formula	space group	system	method	remark	result	observed
Pb4Sn2S3Te3	P3m1	Li substituting for Sn (next to 3 S and 3 Te), 1 in 6	r²SCAN	-	cell length a 4.341 angstrom; unit-cell parameter c 21.67 angstrom; average distance from the impurity site to the 6 nearest atoms 2.983 angstrom; relative change in mean atomic volume -1.098 %	-
VPt8	-	slab model of the (110) surface, about 12 Å thick	GGA-PBEsol	-	cell length a 3.861 angstrom; lattice parameter b 11.72 angstrom; average distance from each atom to its closest neighbor 2.647 angstrom; distance between the outermost atomic planes 9.605 angstrom	-
TiWN	I41md	-	r²SCAN	-	cell length a 4.240 angstrom; unit-cell parameter c 7.936 angstrom; ρ_calc 11.44 g/cc; average distance from each atom to its closest neighbor 2.091 angstrom; minimum nearest-neighbour distance 2.089 angstrom	-
orthorhombic Ga5Al3Sb8	Amm2, #38	-	r²SCAN	-	cell length a 4.353 angstrom; lattice parameter b 17.39 angstrom; unit-cell parameter c 12.29 angstrom	-
monoclinic PuPd5Al2	C2/m, #12	Sc-on-Pu substitution (Sc_{Pu}), 1 in 4	GGA-PBEsol	-	cell length a 5.783 angstrom; lattice parameter b 5.782 angstrom; unit-cell parameter c 7.921 angstrom; average distance from the impurity site to the 12 nearest atoms 2.888 angstrom; relative change in mean atomic volume -1.577 %	-
rhombohedral Ta4MoSSe9	R3m, #160	-	r2SCAN+D3(BJ)	-	cell length a 3.409 angstrom; unit-cell parameter c 95.88 angstrom	-
hexagonal yttrium disilicide	-	-	r²SCAN	-	cell length a 4.079 angstrom; unit-cell parameter c 3.984 angstrom	a = 3.83, c = 4.14 Å (diffraction)
hcp barium metal	-	-	GGA-PBEsol	-	cell length a 4.336 angstrom; unit-cell parameter c 7.080 angstrom; ρ_calc 3.956 g/cc; average distance from each atom to its closest neighbor 4.336 angstrom; minimum nearest-neighbour distance 4.336 angstrom	Ba (bcc, Im-3m): density = 3.62 g/cm³ (293 K)
orthorhombic UPbO4	Pbcm, #57	Ca-on-Pb substitution (Ca_{Pb}), 1 in 4	GGA-PBEsol	-	cell length a 5.473 angstrom; lattice parameter b 7.897 angstrom; unit-cell parameter c 8.124 angstrom; average distance from the impurity site to the 3 nearest atoms 2.410 angstrom; relative change in mean atomic volume -2.825 %	-
D019 MoIr3	-	Ta-on-Mo substitution (Ta_{Mo}), 1 in 6	GGA-PBEsol	-	cell length a 5.487 angstrom; unit-cell parameter c 4.382 angstrom; average distance from the impurity site to the 12 nearest atoms 2.739 angstrom; relative change in mean atomic volume 0.518 %	-
hexagonal Y3CuAl3Ge2	P-62m, #189	-	GGA-PBEsol	-	cell length a 6.953 angstrom; unit-cell parameter c 4.117 angstrom; ρ_calc 5.360 g/cc; average distance from each atom to its closest neighbor 2.705 angstrom; minimum nearest-neighbour distance 2.615 angstrom	-
tetragonal InAl4P2As3	I-4m2, #119	-	r²SCAN	-	cell length a 4.012 angstrom; unit-cell parameter c 28.45 angstrom	-
hexagonal SrCuBi	P-6m2, #187	-	r²SCAN	-	cell length a 4.579 angstrom; unit-cell parameter c 4.639 angstrom; ρ_calc 7.100 g/cc; average distance from each atom to its closest neighbor 2.935 angstrom; minimum nearest-neighbour distance 2.643 angstrom	-
Sr3NBi	Pm-3m	P substituting for N, 1 in 7	r²SCAN	-	cell length a 5.297 angstrom; average distance from the impurity site to the 6 nearest atoms 2.842 angstrom; relative change in mean atomic volume 4.297 %	-
monoclinic AgAu3Cu2Sn2	Pm, #6	-	r²SCAN	-	cell length a 5.470 angstrom; lattice parameter b 4.149 angstrom; unit-cell parameter c 6.522 angstrom	-
H4MnO2Cl2	C2/m	S substituting for Cl, 1 in 8	r²SCAN	not the ground state	cell length a 7.352 angstrom; lattice parameter b 8.590 angstrom; unit-cell parameter c 3.659 angstrom; average distance from the impurity site to the 2 nearest atoms 2.196 angstrom; relative change in mean atomic volume -1.736 %	-
monoclinic CuBSSe	Cc, #9	Br-on-S substitution (Br_{S}), 1 in 10	r²SCAN	-	cell length a 7.345 angstrom; lattice parameter b 7.296 angstrom; unit-cell parameter c 5.943 angstrom; average distance from the impurity site to the 2 nearest atoms 2.274 angstrom; relative change in mean atomic volume 2.075 %	-
trigonal Ga3Al3P5Sb	P3m1, #156	-	r²SCAN	-	cell length a 3.931 angstrom; unit-cell parameter c 19.47 angstrom	-
Hf2TlC MAX phase	-	In-on-Tl substitution (In_{Tl}), 1 in 8	r²SCAN	-	cell length a 3.331 angstrom; unit-cell parameter c 14.76 angstrom; average distance from the impurity site to the 12 nearest atoms 3.233 angstrom; relative change in mean atomic volume -0.099 %	-
orthorhombic Cd2HgSeTe2	Cmc2_1, #36	Ga-on-Cd substitution (Ga_{Cd}), 8.33% Ga	r²SCAN	-	cell length a 13.64 angstrom; lattice parameter b 7.885 angstrom; unit-cell parameter c 7.398 angstrom; average distance from the impurity site to the 4 nearest atoms 2.664 angstrom; relative change in mean atomic volume -0.104 %	-
CdZn3Te4	R3m	In substituting for Cd, 1 in 4	r²SCAN	-	cell length a 4.394 angstrom; unit-cell parameter c 43.79 angstrom; average distance from the impurity site to the 4 nearest atoms 2.897 angstrom; relative change in mean atomic volume 1.114 %	-
Mn2Ga2Sn	P-3m1	-	r²SCAN	-	cell length a 4.463 angstrom; unit-cell parameter c 5.101 angstrom; ρ_calc 6.947 g/cc; average distance from each atom to its closest neighbor 2.546 angstrom; minimum nearest-neighbour distance 2.516 angstrom	-
tetragonal tin(II) sulfide (SnS)	P4/m, #83	Sb-on-S substitution (Sb_{S}) (site 1 of 2), 1 in 16	rVV10	-	cell length a 10.85 angstrom; unit-cell parameter c 3.950 angstrom; average distance from the impurity site to the 3 nearest atoms 3.012 angstrom; relative change in mean atomic volume 0.657 %	-
orthorhombic Sr2Au3Ga4Sb	C222, #21	Zn-on-Ga substitution (Zn_{Ga}) (site 1 of 3), 1 in 12	r²SCAN	-	cell length a 6.342 angstrom; lattice parameter b 6.404 angstrom; unit-cell parameter c 10.97 angstrom; average distance from the impurity site to the 4 nearest atoms 2.633 angstrom; relative change in mean atomic volume -0.080 %	-
TaW3Se8	Pmm2	-	r2SCAN+D3(BJ)	-	cell length a 3.339 angstrom; lattice parameter b 12.96 angstrom; unit-cell parameter c 5.786 angstrom	-
rhombohedral Ta2W4Mo	R-3m, #166	Re-on-W substitution (Re_{W}) (next to 3 Mo, 4 Ta and 7 W), 1 in 16	r²SCAN	-	cell length a 4.506 angstrom; unit-cell parameter c 19.49 angstrom; average distance from the impurity site to the 14 nearest atoms 2.944 angstrom; relative change in mean atomic volume -0.232 %	-
hexagonal strontium monotelluride (SrTe)	P6_3/mmc, #194	-	r²SCAN	-	cell length a 4.665 angstrom; unit-cell parameter c 8.115 angstrom; ρ_calc 4.673 g/cc; average distance from each atom to its closest neighbor 3.372 angstrom; average distance from Sr to its 6 nearest neighbors 3.372 angstrom	SrTe (rock-salt, Fm-3m): density = 4.83 g/cm³
orthorhombic Ba3SiCl2	Immm, #71	-	r²SCAN	-	cell length a 4.801 angstrom; lattice parameter b 6.569 angstrom; unit-cell parameter c 13.89 angstrom	-
trigonal HfZrC	P3m1, #156	-	r²SCAN	-	cell length a 3.302 angstrom; unit-cell parameter c 5.383 angstrom	-
monoclinic WMo3Se2Te6	Cm, #8	-	r2SCAN+rVV10	-	cell length a 28.45 angstrom; lattice parameter b 3.480 angstrom; unit-cell parameter c 6.028 angstrom	-
orthorhombic barium metasilicate	-	-	r²SCAN	-	cell length a 4.589 angstrom; lattice parameter b 5.617 angstrom; unit-cell parameter c 12.48 angstrom	a = 4.58, b = 5.611, c = 12.431 Å (XRD, on the paper's own axes)
orthorhombic dicalcium stannate (Ca2SnO4)	Pbam, #55	Bi-on-Ca substitution (Bi_{Ca}), 1 in 8	r²SCAN	-	cell length a 5.799 angstrom; lattice parameter b 9.764 angstrom; unit-cell parameter c 3.304 angstrom; average distance from the impurity site to the 7 nearest atoms 2.474 angstrom; relative change in mean atomic volume 2.649 %	-